{"formula": "Hf2RhCu3", "sg": "P4mm, #99", "xc": "PBEsol", "ΔH_f [eV atom⁻¹]": -0.36}
{"formula": "C5H5I3GaN", "sg": "P21/c, #14", "xc": "LDA", "remark": "doubtful: it includes the strain energy of another functional's geometry", "ΔH_f [eV atom⁻¹]": -0.29}
{"formula": "Sn2TiO4", "sg": "P42/mbc, #135", "xc": "HSE06", "ΔH_f [eV atom⁻¹]": -2.07}
{"formula": "Sr2CaB2Se6", "sg": "C2/m, #12", "xc": "WC", "remark": "doubtful: it includes the strain energy of another functional's geometry", "ΔH_f [eV atom⁻¹]": -1.06}
{"formula": "Co2HfGe2", "sg": "I4/mmm, #139", "xc": "HSE06", "remark": "doubtful: it includes the strain energy of another functional's geometry", "ΔH_f [eV atom⁻¹]": -0.26}
{"formula": "NaLiZnS2", "sg": "P3m1, #156", "xc": "LDA", "remark": "doubtful: it includes the strain energy of another functional's geometry", "ΔH_f [eV atom⁻¹]": -1.17}
{"formula": "TaFeSb", "sg": "P63mc, #186", "xc": "HSE06", "remark": "doubtful: it includes the strain energy of another functional's geometry", "ΔH_f [eV atom⁻¹]": 0.33}
{"formula": "Hf2Co6C", "sg": "Fm-3m, #225", "xc": "PBEsol", "ΔH_f [eV atom⁻¹]": -0.44}
{"formula": "C8O4Te2", "sg": "Pnnm, #58", "xc": "rVV10", "ΔH_f [eV atom⁻¹]": -0.05}
{"formula": "PtMoO4", "sg": "P-1, #2", "xc": "MS-PBEl", "remark": "doubtful: it includes the strain energy of another functional's geometry", "ΔH_f [eV atom⁻¹]": -1.04}
{"formula": "tetragonal PdF2", "case": "started as rutile", "xc": "SCAN+rVV10", "ΔH_f [eV atom⁻¹]": -1.27, "experiment": "formation enthalpy -495 kJ/mol (at 298 K, by solution calorimetry)"}
{"formula": "RhPt5", "sg": "Cmmm, #65", "xc": "BLYP", "remark": "doubtful: it includes the strain energy of another functional's geometry", "ΔH_f [eV atom⁻¹]": 0.07}
{"formula": "Ti4ReCo", "sg": "Cmmm, #65", "xc": "RPA@r2SCAN", "ΔH_f [eV atom⁻¹]": -0.25}
{"formula": "PbCdSe2", "sg": "P3m1, #156", "xc": "HSE06", "ΔH_f [eV atom⁻¹]": -0.58}
{"formula": "Zr2Co4MgZn", "sg": "Amm2, #38", "xc": "r²SCAN", "remark": "doubtful: it includes the strain energy of another functional's geometry", "ΔH_f [eV atom⁻¹]": -0.09}
{"formula": "ZnWO4", "sg": "C2/c", "xc": "LDA", "remark": "doubtful: it includes the strain energy of another functional's geometry", "ΔH_f [eV atom⁻¹]": -2.27, "experiment": "ZnWO4 (monoclinic, P2/c): formation enthalpy -1273.8 kJ/mol, or -2.2003 eV/atom (298 K)"}
{"formula": "Co4Pt5In", "sg": "P4/mmm, #123", "xc": "r²SCAN", "ΔH_f [eV atom⁻¹]": -0.15}
{"formula": "GdInS2", "sg": "R-3m, #166", "xc": "HSE06", "ΔH_f [eV atom⁻¹]": -1.50}
{"formula": "In2AsPS6", "sg": "Pmmm", "xc": "PET-OMAD-S (machine-learned potential)", "ΔH_f [eV atom⁻¹]": -0.14}
{"formula": "Cs3RbSe2", "sg": "Fmmm, #69", "xc": "HSE06", "ΔH_f [eV atom⁻¹]": -1.17}
{"formula": "ZrCdAl2", "sg": "P4/mmm, #123", "xc": "RPA@r2SCAN", "ΔH_f [eV atom⁻¹]": -0.38}
{"formula": "LuInAl2O6", "sg": "P4/mmm, #123", "xc": "SevenNet-l3i5 (machine-learned potential)", "ΔH_f [eV atom⁻¹]": -2.49}
{"formula": "Ti6Bi2P", "sg": "P-62m, #189", "xc": "LDA", "remark": "doubtful: it includes the strain energy of another functional's geometry", "ΔH_f [eV atom⁻¹]": -0.58}
{"formula": "La4In5Te13", "sg": "Pbam", "xc": "LDA", "ΔH_f [eV atom⁻¹]": -0.88}